First-principles data

Within HSE06+D3(BJ), Sn3Se4Te2 [P-3m1] (-0.8% uniaxial strain along [11-20]) is found to have a calculated VBM–CBM gap of 0.0 eV. Within r²SCAN+D3(BJ)-ATM, TiSrP2O8 [C2/m] is found to have a calculated VBM–CBM gap of 3.1 eV. As measured, TiSrP2O8 (phase not stated) has an optical gap of 3.6 eV (UV absorption edge, UV-Vis absorption). Cs4TeSeS4 [Cm] was studied in HSE06, where its calculated VBM–CBM gap equals 2.2 eV. InY2S [R-3m] was studied in LDA (VWN), where its calculated VBM–CBM gap equals 0.0 eV. Ca4S3Se [Pm-3m] was studied in HSE06, where its calculated VBM–CBM gap equals 3.3 eV. Within WC, wurtzite CdS [P63mc] (+2.25% shear strain between [0001] and [1-100]) is found to have a calculated VBM–CBM gap of 1.0 eV. When unstrained CdS (wurtzite, P63mc) is measured, the band gap is 2.45 eV (direct). TaHfCSb [P6_3mc] (on the lattice of HfZrCSb) was studied in HSE06, where its calculated VBM–CBM gap equals 0.0 eV. Cu4Si2S4TeSe [Cm] was studied in HSE06, where its calculated VBM–CBM gap equals 1.5 eV. Within HISS, Pb2ZnCaAs4 [I-4] is found to have a calculated VBM–CBM gap of 0.4 eV. IrSrSi [P4/nmm] was studied in MS-B86bl, where its calculated VBM–CBM gap equals 0.0 eV. AgLiTe [Pnma] was studied in HSE06, where its calculated VBM–CBM gap equals 1.6 eV. WO3 [P-42_1m] (-2.25% biaxial strain in the (100) plane, other dimensions held) was studied in HSE06, where its calculated VBM–CBM gap equals 2.5 eV. Experimentally, unstrained WO3 (P21/c) has a band gap of 2.8 eV (approximate). Within HSE12s, LaAlGe [I41md] (on the lattice of LaNiGe) is found to have a calculated VBM–CBM gap of 0.0 eV. Experiment gives unstrained LaAlGe (body-centred tetragonal, LaPtSi type, I41md) a band gap of 0 eV (metallic, no gap). Within Hartree-Fock, Mg2STe [P3m1] is found to have a calculated VBM–CBM gap of 7.9 eV. Within HSE06, Sn2Si3 [Cm] (on the lattice of Ge2Si3) is found to have a calculated VBM–CBM gap of 0.0 eV. NiPt [R-3m] (+2.25% biaxial strain in the (10-10) plane) was studied in r2SCAN, where its calculated VBM–CBM gap equals 0.0 eV. As measured, unstrained Pt0.5Ni0.5 (alloy, disordered fcc, Fm-3m) has a band gap of 0 eV (a metal, no gap). ZnHg2SeTe2 [Imm2] (at 3 GPa) was studied in HSE06, where its calculated VBM–CBM gap equals 0.5 eV. GaCsS2-mC16 [C2/c] was studied in GW (G0W0 from HSE06), where its calculated VBM–CBM gap equals 5.3 eV. Within WC, CdSiP2 chalcopyrite is found to have a calculated VBM–CBM gap of 1.2 eV. In the lab, it shows a band gap of 2.2 eV (chalcopyrite, 0 K). Within PBEsol, Sc3La2P4As [Imm2] is found to have a calculated VBM–CBM gap of 0.0 eV. Within HSE06, ZnCdSe2 [P-4m2] (-1% biaxial strain in the (001) plane) is found to have a calculated VBM–CBM gap of 1.8 eV. Experiment gives unstrained ZnCdSe2 (alloy, F-43m) a band gap of 2.1 eV (experimental value quoted from Adachi's 2009 compilation). Within rVV10, HgCN2 [P2_1/c] (-2.4% uniaxial strain along [001]) is found to have a calculated VBM–CBM gap of 1.6 eV. Within PBEsol, Ba2AsCl [R-3m] (on the lattice of Ba2PCl) is found to have a calculated VBM–CBM gap of 0.9 eV. TiSi2C3 [Pmm2] was studied in HSE06, where its calculated VBM–CBM gap equals 2.1 eV.